Simulation summary

compound; symmetry; system; theory; volume [Å³ per atom]; expt.
TiS; P-6m2; at 4 GPa; LAK; 15; TiS (R-3m) at ambient pressure: volume = 14.86 Å³/atom (diffraction)